Simulation summary

Q: What does revPBE+D3(BJ) give for the Al4AsP2Sb(11-20) surface (R3m) (t_film = 6.0 Å)?
A: The valence band maximum below the vacuum level is 5.04 eV.

Task: estimate the PBE+rVV10L result for an atomically thin sheet of MoS6W2.
Answer: valence band maximum below the vacuum level 5.83 eV

Task: estimate the PBE result for the orthorhombic vanadium pentoxide(010) surface (Pmmn) (t_film = 17.3 Å).
Answer: valence band maximum below the vacuum level 6.58 eV

Q: What does PBEsol give for the (001) surface of HfO2 (Pbca) (15.3 Å film)?
A: The valence band maximum below the vacuum level is 7.13 eV.

Task: estimate the r²SCAN+D3(BJ)-ATM result for the (11-20) surface of MgZn2O3 (P3m1) (9.8 Å film).
Answer: valence band maximum below the vacuum level 5.77 eV

Q: What does PBEsol give for the (100) facet of stishovite (silica) (P42/mnm) (t_film = 10.6 Å)?
A: The valence band maximum below the vacuum level is 8.57 eV.
Experiment gives SiO2 (amorphous) an ionisation energy of 9.4 eV.

Task: estimate the r²SCAN+rVV10 result for the rutile titanium dioxide(110) surface (P42/mnm) (t_film = 12.9 Å).
Answer: valence band maximum below the vacuum level 7.72 eV
When it is measured, the ionisation energy is 8 eV ((110) face).

Task: estimate the PBE+D3 result for an atomically thin sheet of Ge5P6Si (Cm) (2-layer-thick film).
Answer: valence band maximum below the vacuum level 4.97 eV

Task: estimate the HSE06@PBE result for the cubic strontium fluoride(111) surface (Fm-3m) (t_film = 10.1 Å).
Answer: valence band maximum below the vacuum level 9.48 eV
Experiment gives SrF2 (Fm-3m) an ionisation energy of 10.96 eV (printed as work function, Fermi energy plus half the gap).

Q: What does PBE give for the (11-20) surface of CsLiS (P63/mmc) (8.5 Å film)?
A: The valence band maximum below the vacuum level is 3.56 eV.

Task: estimate the PBE result for the ordered Mg0.5Zn0.5O(11-20) surface (R-3m) (t_film = 8.9 Å).
Answer: valence band maximum below the vacuum level 4.50 eV

Q: What does PBEsol give for a (100) film of MgZn2Te3 (about 11 Å thick ({110} on the underlying cubic axes))?
A: The valence band maximum below the vacuum level is 5.37 eV.

Q: What does LDA give for an atomically thin sheet of MoS5SeW2 (Cm) (1 ML) (remark: doubtful)?
A: The valence band maximum below the vacuum level is 6.03 eV.

Q: What does HSE06 give for the (110) surface of AlN (F-43m) (9.3 Å film)?
A: The valence band maximum below the vacuum level is 6.49 eV.
When AlN (P63mc) is measured, the ionisation energy is 9.5 eV (air-exposed epitaxial film, unchanged after sputter and anneal, synchrotron ARUPS).

Q: What does r²SCAN+rVV10 give for the (111) facet of vacancy-ordered double perovskite potassium hexabromoplatinate(IV) (t_film = 6.1 Å)?
A: The valence band maximum below the vacuum level is 6.62 eV.

Task: estimate the PBE+D3(BJ) result for an atomically thin sheet of antimony selenide (Sb2Se3) (Pnma) (4-layer-thick film).
Answer: valence band maximum below the vacuum level 4.98 eV
As measured, Sb2Se3 (orthorhombic, Pbnm setting, Pnma) has an ionisation energy of 5.13 eV ((100) face, XPS valence band edge and secondary electron cut-off).

Task: estimate the r²SCAN+D3(BJ) result for the (110) surface of CsKF2 (P4/mmm) (11.4 Å film).
Answer: valence band maximum below the vacuum level 5.54 eV

Task: estimate the vdW-DF-cx result for the GeSiSn(11-20) surface (P3m1) (8.3-Å-thick slab passivated with hydrogen).
Answer: valence band maximum below the vacuum level 4.47 eV

Task: estimate the PBE result for the (010) surface of Sr2HfO4 (Pbam) (15.5 Å film).
Answer: valence band maximum below the vacuum level 4.30 eV

Q: What does PBEsol give for the (110) surface of InGa2As3 (Cmc21) (8.0 Å film)?
A: The valence band maximum below the vacuum level is 5.12 eV.

Q: What does PBEsol give for the Al2As3Ga(010) surface (Imm2) (t_film = 12.1 Å)?
A: The valence band maximum below the vacuum level is 5.19 eV.

Q: What does r2SCAN give for the monoclinic sodium hydroxide(010) surface (t_film = 5.1 Å)?
A: The valence band maximum below the vacuum level is 4.44 eV.

Task: estimate the r2SCAN result for an atomically thin sheet of BrGe2P (Pmn21) (2-layer-thick film).
Answer: valence band maximum below the vacuum level 5.68 eV

Q: What does LDA give for the (110) surface of GeSiO4 (C2221) (15.0 Å film)?
A: The valence band maximum below the vacuum level is 8.55 eV.

Q: What does PBEsol give for the CdHgSeTe(11-20) surface (R3m) (t_film = 6.7 Å)?
A: The valence band maximum below the vacuum level is 5.26 eV.

Task: estimate the PBEsol result for the (10-11) surface of SrCd2As2 (P-3m1) (3.4 Å film).
Answer: valence band maximum below the vacuum level 3.96 eV

Task: estimate the PBE0@PBE result for an atomically thin sheet of PtS3SeSn.
Answer: valence band maximum below the vacuum level 6.67 eV

Task: estimate the HSEsol result for the Cd2Hg3Se2Te3(010) surface (Cm) (t_film = 9.2 Å).
Answer: valence band maximum below the vacuum level 5.77 eV

Task: estimate the HSE06@PBE result for an atomically thin sheet of ordered GaTe0.5Se0.5 (R3m) (4-layer-thick film) (remark: doubtful).
Answer: valence band maximum below the vacuum level 5.60 eV

Q: What does PBEsol give for the (0001) surface of Al2O3 (P3121) (11.0 Å film)?
A: The valence band maximum below the vacuum level is 7.04 eV.

Task: estimate the PW91 result for the (11-20) facet of lutetium fluoride (LuF3) (P-3m1) (t_film = 5.8 Å).
Answer: valence band maximum below the vacuum level 7.73 eV

Task: estimate the PBE result for a film with its surfaces parallel to the (100) planes of AlIn2N3 (around 10 Å in thickness, indices relative to the ordered structure's axes, outermost In exchanged for Sc).
Answer: valence band maximum below the vacuum level 3.46 eV